We ran DFT (PBEsol) on ZnPt5 [P4/mmm, #123] (remark: without LO-TO splitting) and found that its top optical phonon is 215 cm-1. We ran WC on SrMg2As2 [P-3m1] (on the lattice of SrMg2P2) and found that its computed band gap is 1.34 eV. When AlMo6Ge [Pm-3, #200] is calculated with r2SCAN meta-GGA, the density of states within about 0.2 eV of the Fermi level is 0.460 states/eV per atom. We ran DFT (PBEsol) on CuC2N2S2 [P-1, #2] (remark: not the ground state) and found that its net moment is 0.14 μB/atom. When ThOHBr [R-3m, #166] is calculated with HSE06+D3(BJ), the computed smallest direct gap is 5.061 eV, the hole mass (harmonic mean over directions) is 0.709 m_e, the shear modulus (Hill average) is 35.59 GPa, the Young's modulus (Hill average) is 87.97 GPa, the elastic constant C11 is 189.1 GPa and the elastic constant C12 is 44.94 GPa. We ran DFT (PBEsol) on KCs2Cl3 [P-3m1, #164] and found that its bulk modulus is 16 GPa. We ran GFN1-xTB (tight binding) on wurtzite InP [P63mc] (-2.4% uniaxial strain along [11-20]) (remark: without LO-TO splitting) and found that its top optical phonon is 341 cm-1. Experimentally, unstrained InP (zincblende, F-43m) has a highest zone-centre phonon of 308.2 cm⁻¹ (4.2 K, quoted from earlier work). When Mg3Cd2S2Te3 [R3m, #160] (under biaxial strain of -1% in the (0001) plane) is calculated with HSE06 hybrid DFT, the volume is 29.6 Å³/atom. We ran optB88-vdW on Cd3MgTe3Se [Pm, #6] (remark: doubtful: it includes the strain energy of another functional's geometry) and found that its energy of formation is -0.58 eV/atom. We ran DFT (PBEsol) on Ca4Sn2Se7S [Pm] and found that its energy of formation is -1.31 eV/atom. We ran MACE-MPA-0 (machine-learned potential) on AgPdSc2 [P4/mmm, #123] and found that its energy of formation is -0.59 eV/atom. We ran Stillinger-Weber (force field) on Hg5S2Se3 [R3m, #160] and found that its lowest optical phonon at the zone centre (negative if imaginary) is 27.44 cm⁻¹.